Calculated properties

| crystal | space group | system | functional | remark | atomic volume [Å3/atom] | experiment |
|---|---|---|---|---|---|---|
| WO3 | P-421m | +2% biaxial strain in the (001) plane | PET-OMat-S (machine-learned potential) | doubtful | 15 | unstrained WO3 (P21/c): volume 13.22 Å³/atom (diffraction) |